Computed values

We ran r²SCAN on gallium replacing tin (Ga_Sn) (3-fold site) in Sn4As3 (space group R-3m) (1 in 16) (remark: doubtful: it includes the strain energy of another functional's geometry) and found that its substitutional energy is 0.1 eV. We ran PBE on the (11-20) B2NP surface (space group R3m) (8.7 Å film) and found that its average nearest-neighbor distance is 1.638 angstrom, its slab thickness between the outermost nuclei is 8.136 angstrom and its separation of the closest pair of atoms is 1.487 angstrom. When a (11-20)-oriented film of ZrWC2 (about 9 Å thick (on the ordered crystal's own axes), with V for the outermost W) is calculated with PBEsol, the average nearest-neighbor distance is 2.112 angstrom, the distance between the outermost atomic planes is 7.859 angstrom and the distance from a substituted site to the nearest host atom in the film is 1.962 angstrom. We ran PBE0 on KRbSn2O3 (space group R-3m) and found that its calculated band gap is 2.4 eV. We ran r²SCAN+D3(BJ) on a nanosheet of SnPt2S6 (space group C2/m) (2 layers) and found that its calculated direct band gap is 1.773 eV. We ran PET-MAD-S 1.6 (machine-learned potential) on HfZr3Au6In6 (space group I-42m) and found that its heat of formation is -0.4 eV/atom. When Na2LiF3 (space group P-3m1) is calculated with SCAN, the calculated widest band gap in the vicinity of the Fermi level is 7.347 eV and the calculated electronic gap between occupied and empty levels is 7.347 eV. When the (11-20) surface of SnSi3 (space group P3m1) (8.0 Å film, hydrogen-capped) is calculated with HSEsol, the ionization potential (IP) is 5.2 eV. When Ge (Fd-3m) is measured, the bulk modulus is 77 GPa (diamond cubic). When diamond-cubic germanium (space group Fd-3m) is calculated with r²SCAN, the B0 is 72 GPa. When MgZnIn4S8 (space group F-43m) is calculated with PBE, the low-frequency dielectric constant is 14. We ran PBEsol on a neutral vacant iron site (Va_Fe) in LuFe2 (space group Fd-3m) (24-atom cell) and found that its near-Fermi-level density of states (DOS, window half-width ≈ 0.4 eV) is 1.050 states/eV per atom, its spin polarization around the Fermi energy is -12.53 %, its net spin magnetisation per cell is 20.52 μB and its highest spin moment of any atom is 1.696 μB. When the (10-10) wurtzite carborundum surface (5.3 Å film, hydrogen-capped) is calculated with PBEsol, the excess energy per unit surface area vs. the bulk and free H2 molecules is -0.014 J m⁻².